First-principles data

r²SCAN run on tetragonal TiFe4Co5 (P4/m) finished: formation enthalpy = -0.24 eV per atom
r²SCAN run on hexagonal LuMg3 (P6_3/mmc) finished: formation enthalpy = -0.03 eV per atom
r²SCAN run on rhombohedral Ta3NbOs4Ga2 (R-3m) finished: formation enthalpy = -0.30 eV per atom
r2SCAN+rVV10 run on tetragonal LaO2H (I4/mcm) finished: formation enthalpy = -2.60 eV per atom
r²SCAN run on BeSiO3 (Cc) finished: formation enthalpy = -2.90 eV per atom
r2SCAN+rVV10 run on orthorhombic Ag2FeCl4 (Cmmm) finished: formation enthalpy = -0.85 eV per atom
r²SCAN run on monoclinic UB2O6 (C2/c) finished: formation enthalpy = -2.88 eV per atom; vs experimental value: formation enthalpy -2543 kJ/mol, or -2.928 eV/atom (298.15 K, reaction calorimetry)
r²SCAN run on rhombohedral NaCaAl4 (R3m) finished: formation enthalpy = -0.17 eV per atom
GGA-PBE run on RbZn4P3 (P4/mmm) finished: formation enthalpy = -0.32 eV per atom
r²SCAN run on cubic Ti6PbBi (Pm-3) finished: formation enthalpy = -0.17 eV per atom
r²SCAN run on tetragonal EuBe2Ge2 (P4/nmm) finished: formation enthalpy = -0.37 eV per atom
r2SCAN+U run on CoAl2O4 spinel finished: formation enthalpy = -2.83 eV per atom; vs experimental value: formation enthalpy -1948.9 kJ/mol (298 K)